DFT results

Task: estimate the rev-vdW-DF2 result for Mn$_{2}$SSe$_{2}$ in R$\bar{3}$m, rhombohedral.
Answer: cell length a 3.499 angstrom, unit-cell edge length c 26.00 angstrom, crystallographic density D$_{x}$ 5.418 g/cm3 and avg. NN distance r$_{NN}$ 2.480 angstrom

Task: estimate the HSE06+D3 result for GeH3Cl in Cmc21 (at 4 GPa).
Answer: cell length a 6.497 angstrom, lattice constant b 5.131 angstrom, unit-cell edge length c 7.746 angstrom, crystallographic density D$_{x}$ 2.858 g/cm3, avg. NN distance r$_{NN}$ 1.645 angstrom and shortest bond length from Ge to its first coordination sphere 1.504 angstrom

Measurements on SnSe2 (trigonal, P-3m1) at ambient pressure find a density of 6.01 g/cm³.
Task: estimate the r²SCAN+D3(BJ) result for SnSe$_{2}$ in R3m, rhombohedral (at 0.5 GPa).
Answer: cell length a 3.782 angstrom, unit-cell edge length c 17.88 angstrom, crystallographic density D$_{x}$ 6.223 g/cm3, avg. NN distance r$_{NN}$ 2.770 angstrom and average Sn-site bond length (6 nearest neighbors) 2.771 angstrom

Task: estimate the DFT-r2SCAN result for La2Rh2PdSn3 in Amm2.
Answer: cell length a 4.536 angstrom, lattice constant b 4.358 angstrom, unit-cell edge length c 19.11 angstrom, crystallographic density D$_{x}$ 8.319 g/cm3, avg. NN distance r$_{NN}$ 2.813 angstrom and shortest bond length from La to its first coordination sphere 3.401 angstrom

Task: estimate the HSE06+D3 result for C$_{4}$F$_{6}$ in R$\bar{3}$m, rhombohedral (+1% biaxial strain in the (0001) plane).
Answer: cell length a 7.830 angstrom, unit-cell edge length c 8.021 angstrom, crystallographic density D$_{x}$ 1.896 g/cm3, avg. NN distance r$_{NN}$ 1.312 angstrom, shortest bond length from F to its first coordination sphere 1.342 angstrom and longest F bond length in the first coordination shell 1.342 angstrom

In experiments on TiAg (P4/nmm), a = 2.903 Å.
Task: estimate the DFT-PBEsol result for gamma-CuTi-type TiAg.
Answer: cell length a 2.865 angstrom, unit-cell edge length c 8.078 angstrom, crystallographic density D$_{x}$ 7.800 g/cm3 and avg. NN distance r$_{NN}$ 2.813 angstrom

Task: estimate the PBE+U result for EuInSbBi in P6/mmm, hexagonal.
Answer: cell length a 14.54 angstrom and unit-cell edge length c 4.277 angstrom

Task: estimate the DFT-PBEsol result for Rh2Co7Ni in P3m1 (at 20 GPa).
Answer: cell length a 2.479 angstrom, unit-cell edge length c 19.62 angstrom, crystallographic density D$_{x}$ 10.77 g/cm3, avg. NN distance r$_{NN}$ 2.385 angstrom and average Rh-site bond length (12 nearest neighbors) 2.500 angstrom

Q: What does r²SCAN+rVV10 give for VCrCl$_{4}$I$_{2}$ in C2/m, monoclinic (remark: not the ground state)?
A: The cell length a is 6.857 angstrom, the lattice constant b is 10.90 angstrom, the unit-cell edge length c is 6.071 angstrom, the crystallographic density D$_{x}$ is 3.649 g/cm3, the avg. NN distance r$_{NN}$ is 2.447 angstrom and the interaxial angle β in the conventional cell is 90.97 degrees.

Task: estimate the r²SCAN+D3(BJ) result for HfTe$_{2}$ in P6$_{3}$mc, hexagonal.
Answer: cell length a 3.969 angstrom, unit-cell edge length c 13.72 angstrom, crystallographic density D$_{x}$ 7.692 g/cm3 and avg. NN distance r$_{NN}$ 2.878 angstrom

Q: What does DFT-PBEsol give for MgZnS2 in P-4m2?
A: The cell length a is 3.882 angstrom, the unit-cell edge length c is 5.532 angstrom, the crystallographic density D$_{x}$ is 3.064 g/cm3, the avg. NN distance r$_{NN}$ is 2.361 angstrom, the shortest bond length from Zn to its first coordination sphere is 2.339 angstrom and the longest Zn bond length in the first coordination shell is 2.339 angstrom.

Q: What does DFT-r2SCAN give for BaCoZnAl in R3m, rhombohedral?
A: The cell length a is 4.284 angstrom, the unit-cell edge length c is 17.20 angstrom, the crystallographic density D$_{x}$ is 5.258 g/cm3, the avg. NN distance r$_{NN}$ is 2.645 angstrom, the shortest bond length from Al to its first coordination sphere is 2.474 angstrom and the longest Al bond length in the first coordination shell is 2.527 angstrom.

Task: estimate the DFT-r2SCAN result for Ni$_{3}$CuAl$_{3}$ in R3m, rhombohedral.
Answer: cell length a 2.672 angstrom, unit-cell edge length c 42.27 angstrom, crystallographic density D$_{x}$ 6.111 g/cm3 and avg. NN distance r$_{NN}$ 2.472 angstrom

Q: What does DFT-HSE06 give for Al$_{4}$AsSb$_{3}$ in Fmm2, orthorhombic?
A: The cell length a is 8.551 angstrom, the lattice constant b is 8.552 angstrom, the unit-cell edge length c is 12.07 angstrom, the crystallographic density D$_{x}$ is 4.123 g/cm3 and the avg. NN distance r$_{NN}$ is 2.555 angstrom.

As measured, unstrained ZnS (4H, P63mc) has a = 3.814, c = 12.46 Å. As measured, unstrained ZnS (phase not stated) has a density of 4.1 g/cm³ (Ag-activated, small amount).
Task: estimate the DFT-HSE06 result for 4H-ZnS in P63mc (-3% uniaxial strain along [1-100]).
Answer: cell length a 3.760 angstrom, unit-cell edge length c 12.58 angstrom, crystallographic density D$_{x}$ 4.120 g/cm3, avg. NN distance r$_{NN}$ 2.327 angstrom, shortest bond length from Zn to its first coordination sphere 2.327 angstrom and longest Zn bond length in the first coordination shell 2.345 angstrom

Experimentally, WB (Cmcm) has a = 3.135, b = 8.454, c = 3.066 Å (on the paper's own axes). Experimentally, unstrained WB (β, Cmcm) has a density of 16 g/cm³.
Q: What does DFT-r2SCAN give for β-WB in Cmcm (+2.4% biaxial strain in the (001) plane)?
A: The cell length a is 3.237 angstrom, the lattice constant b is 8.653 angstrom, the unit-cell edge length c is 3.035 angstrom, the crystallographic density D$_{x}$ is 15.21 g/cm3, the avg. NN distance r$_{NN}$ is 2.088 angstrom and the shortest bond length from W to its first coordination sphere is 2.334 angstrom.